First-principles data

Formula	Symmetry	Method	Remark	Formation energy [eV atom⁻¹]	measured
La3YO6	Cm	GGA-PBEsol	-	-3.54	-
pyrite-type RuS2	Pa-3	PBE+D3(BJ)	-	-0.76	formation enthalpy = -206 kJ/mol
ITl	P6_3/mmc, #194	rev-vdW-DF2	-	-0.76	ITl (Cmcm): formation enthalpy = -123.9 kJ/mol, or -0.6421 eV/atom (298 K)
CdS2TeZn2	Imm2, #44	MACE-MPA-0 (machine-learned potential)	-	-0.61	-
Ge7Pb	P3m1, #156	rSCAN	doubtful: it includes the strain energy of another functional's geometry	0.12	-
C2N5Ti6V	R3m, #160	GGA-PBEsol	-	-1.56	-
CaN2Ti	P-6m2, #187	GGA-PBE	-	-0.87	-
Pb4TiRuTa2O12	I4/mmm	r²SCAN	-	-2.17	-
Al2BiP	P3m1, #156	GGA-PBEsol	-	-0.11	-
Ga3In2Sb5	Imm2, #44	vdW-DF-C09	doubtful: it includes the strain energy of another functional's geometry	-0.07	-
SnSi4C3Ge2	R3m	LDA	-	0.35	-
Al2Ga3InSb6	P3m1, #156	MACE-MPA-0 (machine-learned potential)	-	-0.15	-